Computed values

Calculations on alunite (KAl3S2O14H6) with r²SCANh yield a calculated minimum direct energy gap of 8.07 eV.
Calculations on InAgCs2Cl6 double perovskite (on the r2SCAN+rVV10 structure) with B3LYP yield a calculated minimum direct energy gap of 2.59 eV.
With DFT-PBE, we obtain for GaGd4SbS9 [Aea2, No. 41] a calculated minimum direct energy gap of 1.45 eV. In the lab, it shows a band gap of 2.41 eV (orthorhombic).
With revTPSS, we obtain for MnNaF3 [Pnma, No. 62] a calculated minimum direct energy gap of 2.46 eV.
With HSEsol, we obtain for perite BiPbO2Cl a calculated minimum direct energy gap of 3.00 eV. In the lab, it shows an optical gap of 2.45 eV (at an unstated temperature, by diffuse reflectance, on a powder).
Calculations on spinel Cr2HgS4 with PBE0 yield a calculated minimum direct energy gap of 1.82 eV. In the lab, Cr2HgS4 (Fd-3m) shows an optical gap of 1.4 eV (optical absorption edge).
With DFT-r2SCAN, we obtain for Na2SrGeS4 [R3c] a calculated minimum direct energy gap of 3.18 eV. In experiments on Na2SrGeS4 (R3c), the optical gap is 3.8 eV (at an unstated temperature, from the absorption edge).
With r²SCANh, we obtain for monoclinic HfO2 [P21/c, No. 14] a calculated minimum direct energy gap of 5.56 eV. In experiments on it, the smallest direct gap is 5.61 eV (monoclinic, powder, 300 K, diffuse reflectance).
Calculations on Th2Se5 [Pbcn, No. 60] with PBE0 yield a calculated minimum direct energy gap of 2.15 eV.
Calculations on tetragonal TlSe [I4/mcm, No. 140] with DFT-HSE06 yield a calculated minimum direct energy gap of 1.31 eV. Measurements on it find a smallest direct gap of 0.99 eV (in the basal plane, polarised optical measurement).
Calculations on dwornikite (NiSO4·H2O) with HSE06+D3 (remark: D3 may have made this false) yield a calculated minimum direct energy gap of 5.72 eV.
Calculations on chalcopyrite CdSiP2 (on the r2SCAN structure) with G₀W₀@r²SCAN yield a calculated minimum direct energy gap of 2.17 eV. In the lab, it shows a smallest direct gap of 2.75 eV (chalcopyrite, 300 K, A, B, C transitions unresolved, electroreflectance).
Calculations on NaAsS2 [P21/c] with PBE0 yield a calculated minimum direct energy gap of 2.69 eV. Experiment gives NaAsS2 (P21/c) a band gap of 2.23 eV.
With CAM-B3LYP, we obtain for defect chalcopyrite In2HgTe4 (on the r2SCAN+rVV10 structure) a calculated minimum direct energy gap of 3.51 eV. In experiments on it, the band gap is 0.86 eV.
With G₀W₀@HSE06, we obtain for RbSn2Br5 [I4/mcm] (on the r2SCAN+rVV10 structure) a calculated minimum direct energy gap of 4.34 eV. Experiment gives it an optical gap of 3.2 eV (powder, optical spectroscopy).
With BEEF-vdW, we obtain for Pb3Bi2S6 [Cmcm] a calculated minimum direct energy gap of 0.89 eV.
With r²SCAN0, we obtain for YNiSb [F-43m] (on the r2SCAN structure) a calculated minimum direct energy gap of 2.12 eV.
Calculations on orthorhombic CrAg2O4 with DFT-HSE06 yield a calculated minimum direct energy gap of 2.97 eV.
Calculations on monoclinic WCaSr2O6 with DFT-HSE06 yield a calculated minimum direct energy gap of 4.74 eV. Experimentally, it has a band gap of 3.51 eV (double perovskite, powder, optical gap quoted from earlier work).
Calculations on CaZnOS [P63mc] (on the r2SCAN structure) with DFT-HSE06 yield a calculated minimum direct energy gap of 4.04 eV. As measured, it has a band gap of 3.7 eV (hexagonal).
Calculations on delta-PbCsI3 (on the r2SCAN+rVV10 structure) with LC-ωPBE yield a calculated minimum direct energy gap of 7.65 eV.
With r²SCAN0, we obtain for phenacite-type Zn2GeO4 (on the r2SCAN structure) a calculated minimum direct energy gap of 5.14 eV. In the lab, Zn2GeO4 (R-3) shows a band gap of 4.68 eV.
With CAM-B3LYP, we obtain for orthorhombic Zn2BaAs2 (on the r2SCAN structure) a calculated minimum direct energy gap of 3.16 eV.
With DD-r²SCANH, we obtain for Na2Ti3O7 [P21/m] (on the r2SCAN structure) a calculated minimum direct energy gap of 5.81 eV. In the lab, it shows an optical gap of 3.7 eV (pristine, undoped, UV-vis diffuse reflectance).